Calculated properties

ScFeGa3 [Pm-3m]
functional: DFT (r2SCAN)
remark: the magnetic order is undecided
net spin moment: 0.0 μB/atom

CaZn2 [Imma]
functional: r2SCAN+rVV10
shear modulus: 29 GPa
Young's modulus E: 72 GPa

cubic Ag3 O4 P1 [P-43n]
functional: DFT (r2SCAN)
average volume per atom: 14 Å³ per atom
lab value: volume = 13.68 Å³/atom (diffraction)

tetragonal Nd1 O1 Pb1 [P4/nmm]
functional: vdW-DF-cx
formation energy: -2.1 eV/atom

triclinic Bi1 O4 Zr1 [P-1], (010) slab
functional: DFT (r2SCAN)
surface energy γ: 0.8 J/m²

awaruite (FeNi3), (111) slab
functional: DFT (r2SCAN)
surface energy γ: 2.3 J/m²

hexagonal Mg2 O8 Ti3 [P63mc]
functional: r2SCAN+rVV10
volumetric mass density: 3.80 g/cm3
energy relative to competing phases: 52 meV/atom
cohesive energy per atom: 6.42 eV/atom

LiPd3Si2 [Imm2]
functional: DFT (r2SCAN)
shear modulus: 49 GPa
Young's modulus E: 130 GPa

orthorhombic Ca2 Mo1 O4 [Pbca]
functional: r2SCAN+U
Li intercalation capacity: 108 mAh/g

tetragonal Nb2 Se1 [P4/nmm]
functional: r2SCAN+rVV10
remark: metallic, and in good metals electrons carry most of the heat
average sound velocity vm: 2.54 km/s
fastest elastic wave speed in any crystal direction: 6.01 km/s
min. single-crystal sound speed (all directions): 1.78 km/s
longitudinal acoustic impedance of the polycrystalline aggregate: 33.5 MRayl
Cahill–Watson–Pohl κL,min at T = 300 K: 0.68 W/mK

hexagonal Eu1 Ge1 Zn1 [P63/mmc]
functional: r2SCAN+rVV10
EFM − E_min (minimum over collinear and non-collinear orders): 0.0 meV per magnetic atom

As2Se6S [C2/m], (10-1) surface
functional: r2SCAN+D4
surface energy γ: 0.3 J/m²